With DFT-PBE, we obtain for C14 SrMg₂ a density of electronic states g(E) within roughly 0.4 eV on either side of the Fermi level of 0.730 states/eV per atom.
With DFT-PBEsol, we obtain for FeNiB₂ [Amm2] a density of electronic states g(E) within roughly 0.4 eV on either side of the Fermi level of 0.447 states/eV per atom, a spin polarisation near the Fermi level of -6.89 % and a maximum spin magnetic moment on a single atom of 1.199 μ_B.
With DFT (LDA), we obtain for Sb substituting for Ta in TaSnSe4 [P-3m1] (1 in 4) a density of electronic states g(E) within roughly 0.4 eV on either side of the Fermi level of 0.232 states/eV per atom.
Calculations on an antimony-on-sulfur substitution (Sb_{S}) (next to 3 Ta) in MoTaS₄ [P6̄m2] (substitution level 1/16) with PBE+D3(BJ) yield a density of electronic states g(E) within roughly 0.4 eV on either side of the Fermi level of 0.308 states/eV per atom.
Calculations on a germanium-on-gallium substitution (Ge_{Ga}) in Li₂Ga [Cmcm] (substitution level 1/12) with DFT-PBEsol yield a density of electronic states g(E) within roughly 0.4 eV on either side of the Fermi level of 0.221 states/eV per atom.
With DFT-PBE, we obtain for a magnesium-on-silicon substitution (Mg_{Si}) (site 5 of 5) in Si₇C [Amm2] (substitution level 1/28) a density of electronic states g(E) within roughly 0.4 eV on either side of the Fermi level of 0.150 states/eV per atom.
With DFT-PBE, we obtain for TiSi₂TaC₄ [P3m1] a density of electronic states g(E) within roughly 0.4 eV on either side of the Fermi level of 0.255 states/eV per atom.
With DFT-PBE, we obtain for a silicon-on-phosphorus substitution (Si_{P}) in Ga₃NPAs [P3m1] (substitution level 1/4) a density of electronic states g(E) within roughly 0.4 eV on either side of the Fermi level of 0.149 states/eV per atom.
Calculations on a neutral arsenic vacancy (V_{As}) in Li₂Mg₃As₂Se [P4/mmm] (32 atoms/cell) with DFT-PBEsol yield a density of electronic states g(E) within roughly 0.4 eV on either side of the Fermi level of 0.147 states/eV per atom.
With DFT-r2SCAN, we obtain for NbV₃O₈ [P2/m] a density of electronic states g(E) within roughly 0.4 eV on either side of the Fermi level of 0.407 states/eV per atom, a spin polarisation near the Fermi level of 98.89 % and a maximum spin magnetic moment on a single atom of 1.549 μ_B.
Calculations on Hf2Ti2NbN5 [Imm2] with DFT-PBE yield a density of electronic states g(E) within roughly 0.4 eV on either side of the Fermi level of 0.433 states/eV per atom.
Calculations on PbGe [F-43m] with DFT-PBE yield a density of electronic states g(E) within roughly 0.4 eV on either side of the Fermi level of 0.203 states/eV per atom.
Calculations on a neutral tellurium vacancy (V_{Te}) (site 4 of 6) in BiSb₃Te₆ [Cm] (30 atoms/cell) with PBE+D4 (remark: doubtful: the average over energy may be far from the value at the Fermi level itself, and can even change the other way) yield a density of electronic states g(E) within roughly 0.4 eV on either side of the Fermi level of 0.277 states/eV per atom.
With DFT-r2SCAN, we obtain for LaPt₂Si₂ [P4/nmm] a density of electronic states g(E) within roughly 0.4 eV on either side of the Fermi level of 0.455 states/eV per atom.
Calculations on a neutral P vacancy in AlB2N2P [Imm2] (30-atom cell) with revTPSS yield a density of electronic states g(E) within roughly 0.4 eV on either side of the Fermi level of 0.119 states/eV per atom.
Calculations on a neutral molybdenum antisite on the tungsten site (Mo_{W}) in TaWMo [I4mm] (27 atoms/cell) with optB88-vdW yield a density of electronic states g(E) within roughly 0.4 eV on either side of the Fermi level of 0.446 states/eV per atom.
With PW91, we obtain for neutral interstitial carbon (Cᵢ) in TiWAlC [P3̄m1] (32 atoms/cell) a density of electronic states g(E) within roughly 0.4 eV on either side of the Fermi level of 0.378 states/eV per atom.
Calculations on Ga₃PAsSb [P3m1] with DFT-r2SCAN yield a density of electronic states g(E) within roughly 0.4 eV on either side of the Fermi level of 0.022 states/eV per atom.
With DFT-PBEsol, we obtain for a neutral tantalum antisite on the iron site (Ta_{Fe}) in TaFe₂ [Fd3̄m] (24 atoms/cell) a density of electronic states g(E) within roughly 0.4 eV on either side of the Fermi level of 1.276 states/eV per atom, a spin polarisation near the Fermi level of -8.69 % and a maximum spin magnetic moment on a single atom of 1.053 μ_B.
Calculations on a copper-on-nickel substitution (Cu_{Ni}) in B20 nickel monosilicide (dopant: Cu, 6.25%) with DFT-PBEsol yield a density of electronic states g(E) within roughly 0.4 eV on either side of the Fermi level of 0.381 states/eV per atom.
Calculations on LaMnSi [P4/nmm] with DFT-PBEsol yield a density of electronic states g(E) within roughly 0.4 eV on either side of the Fermi level of 0.865 states/eV per atom, a spin polarisation near the Fermi level of -46.11 % and a maximum spin magnetic moment on a single atom of 1.722 μ_B. Measurements on it find an ordered moment of 3.27 μB (powder, for Mn, 1.4 K, neutron diffraction).
Calculations on neutral interstitial hydrogen (Hᵢ) in NbWSe₄ [P6̄m2] (24 atoms/cell) with optB88-vdW yield a density of electronic states g(E) within roughly 0.4 eV on either side of the Fermi level of 0.308 states/eV per atom.
With DFT-PBE, we obtain for a neutral carbon antisite on the nitrogen site (C_{N}) in Nb₃CN₂ [P6̄m2] (24 atoms/cell) a density of electronic states g(E) within roughly 0.4 eV on either side of the Fermi level of 0.427 states/eV per atom.
With r2SCAN+rVV10, we obtain for TaMoS2Te2 [P3m1] (remark: doubtful) a density of electronic states g(E) within roughly 0.4 eV on either side of the Fermi level of 0.419 states/eV per atom.